* GdPt$_{3}$ (Pm$\bar{3}$m, #221): DFT (PBE) density 17.31 g/cm³, energy above competing phases -34 meV/atom, cohesive energy 6.02 eV/atom, states at Fermi level 0.77 per eV per atom
* CdGeO$_{3}$ (P4$_{1}$, #76): DFT (r2SCAN) energy of formation -1.55 eV per atom
* TlHg$_{2}$AuO$_{4}$ (P$\bar{1}$, #2): rev-vdW-DF2 volume 17.2 Å³ per atom
* K$_{2}$Pd$_{3}$Se$_{4}$S$_{2}$ (C2/m, #12): DFT (r2SCAN) energy of formation -0.66 eV per atom
* MgSc2Cl6 (Fdd2): DFT (r2SCAN) largest atomic moment 0.64 μB, magnetisation 0.00 T, lead of parallel spins over the best other order -4 meV per magnetic atom
* NiI$_{2}$ (P$\bar{3}$m1, #164): r²SCAN+rVV10 calculated band gap 1.16 eV [experiment: NiI2 (P-3m1): band gap 2.03 eV (film, 1 layer, 2 K, scanning tunnelling spectroscopy)]
* HoO(OH) (P6$_{3}$mc, #186): hybrid DFT (HSE06) (remark: 4f levels left out) calculated band gap 5.87 eV
* Cs$_{3}$PtO$_{3}$I (P6$_{3}$/m, #176): DFT (r2SCAN) energy of formation -1.38 eV per atom
* La2O2Se (P-3m1): DFT (r2SCAN) density 6.21 g/cm³, energy above competing phases -117 meV/atom
* CeHfGeH (P4/nmm, #129): DFT (PBE) energy of formation -0.62 eV per atom
* Sc$_{2}$Os$_{3}$Si (P6$_{3}$/mmc, #194): DFT (r2SCAN) ratio of the density of states at the Fermi level to its mean on the fuller side 1.04, mean density of states on the fuller side 0.71 per eV per atom
* CuCr2Se3Br (Ima2): DFT (r2SCAN) largest atomic moment 2.98 μB, magnetisation 0.48 T, lead of parallel spins over the best other order 27.6 meV per magnetic atom [experiment: CuCr2Se3Br (phase not stated): saturation moment per atom 0.749 μB (4 K, at 10 kOe)]
* hexagonal MnNiGe (P6$_{3}$/mmc, #194): r²SCAN+rVV10 density 8.03 g/cm³, cohesive energy 4.46 eV/atom, states at Fermi level 0.47 per eV per atom
* Yb2ScTaO6 (P21/c): DFT (PBE) density 8.88 g/cm³, energy above competing phases -54 meV/atom, cohesive energy 6.59 eV/atom
* Cs$_{3}$AcI$_{6}$ (R$\bar{3}$c, #167): DFT (PBE) energy of formation -1.60 eV per atom
* Si2H6Te (P21): r²SCAN+rVV10 density 2.21 g/cm³, cohesive energy 2.92 eV/atom
* BaCr2Se2 (I4/mmm): hybrid DFT (HSE06) calculated band gap 0.64 eV
* V$_{5}$F$_{12}$ (P312, #149): r²SCAN+U energy of formation -3.06 eV per atom
* CoRhSi$_{2}$ (P2$_{1}$, #4): r²SCAN+rVV10 density 7.73 g/cm³, energy above competing phases 63 meV/atom, cohesive energy 5.73 eV/atom, states at Fermi level 0.14 per eV per atom
* ScCo3B2 (P6/mmm): DFT (r2SCAN) volume 10.1 Å³ per atom [experiment: volume 10.23 Å³/atom (diffraction)]
* SrMgTiO$_{4}$ (P2/c, #13): DFT (r2SCAN) energy of formation -3.19 eV per atom
* C2CeFe2 (Fddd): DFT (r2SCAN) (remark: the magnetic order is undecided) largest atomic moment 0.44 μB, magnetisation 0.11 T, size of the spin polarisation at Fermi level 14 %, lead of parallel spins over the best other order 0.0 meV per magnetic atom
* CuHg$_{2}$GaTe$_{4}$ (I$\bar{4}$2m, #121): r²SCAN+rVV10 volume 30.6 Å³ per atom
* La2Cu4O7 (C2/m): r²SCAN+rVV10 volume 13.8 Å³ per atom